DFT results

Task: estimate the DFT (PBEsol) result for YGaS3 (R3c) (at 0.5 GPa).
Answer: bulk elastic modulus 65 GPa

Q: What does HSEsol give for ScLaO3 (P3m1)?
A: The calculated smallest valence-to-conduction band gap at the same k-point is 5.368 eV.
Experimentally, ScLaO3 (Pnma) has a band gap of 6.0 eV (onset of optical conductivity).

Task: estimate the rev-vdW-DF2 result for TlMn2S2 (I4/mmm).
Answer: total magnetic moment per atom 0.3 μB per atom

Q: What does PBE+D3(BJ) give for YAgNF (P3m1)?
A: The D_calc is 5.749 g/cm^3, the a is 4.001 Å and the length of lattice vector c is 4.787 Å.

Q: What does SevenNet-l3i5 (machine-learned potential) give for FeRu (P4/mmm)?
A: The wavenumber of the lowest-lying optical phonon at the Brillouin zone centre (negative if imaginary) is 105.7 1/cm.

Task: estimate the PBE+D3(BJ) result for hexagonal La2O3 (P-3m1) (biaxial ε_∥ = -3%, (0001) plane).
Answer: volume 16 A^3/atom
Experimentally, unstrained La2O3 (Ia-3) has a volume of 18.62 Å³/atom (diffraction).

Q: What does DFT (PBEsol) give for MnP-type PtSi (under 3 GPa pressure)?
A: The a is 5.556 Å, the b lattice parameter is 3.588 Å, the length of lattice vector c is 5.888 Å, the D_calc is 12.63 g/cm^3, the average distance from each atom to its closest neighbor is 2.417 Å and the shortest Si–neighbor distance in the first coordination shell is 2.417 Å.
As measured, PtSi (Pnma) has a = 5.61, b = 3.6, c = 5.95 Å (powder, X-ray diffraction, on the paper's own axes). As measured, PtSi (orthorhombic, Pnma) at ambient pressure has a density of 12.4 g/cm³ (298 K).

Task: estimate the DFT (PBEsol) result for tetragonal TiBaO3 (remark: doubtful).
Answer: wavenumber of the lowest-lying optical phonon at the Brillouin zone centre (negative if imaginary) -102.1 1/cm

Q: What does DFT (PBE) give for NiSi2 (Fm-3m) (-4.5% axial strain in the [001] direction)?
A: The N(E) within ~0.2 eV of E_F is 0.293 states/eV per atom, the avg. Fermi velocity v_F is 6.744 10⁵ m/s, the E(ε) − E(0) is 6.390 meV/atom and the uniaxial tensile stress (negative in compression) is -3.918 GPa.

Task: estimate the DFT-LDA result for FePO4 (Cmcm) (no spin).
Answer: N(E) within ~0.4 eV of E_F 0.870 states/eV per atom and ΔE relative to the FM-initialized calculation 366.7 meV per Fe atom

Task: estimate the rSCAN result for AlLuO3 (P6_3/mmc).
Answer: calculated smallest valence-to-conduction band gap at the same k-point 4.566 eV

Q: What does PET-OMAD-S (machine-learned potential) give for Cd5ZnS5Se (P3m1)?
A: The wavenumber of the lowest-lying optical phonon at the Brillouin zone centre (negative if imaginary) is 25.04 1/cm.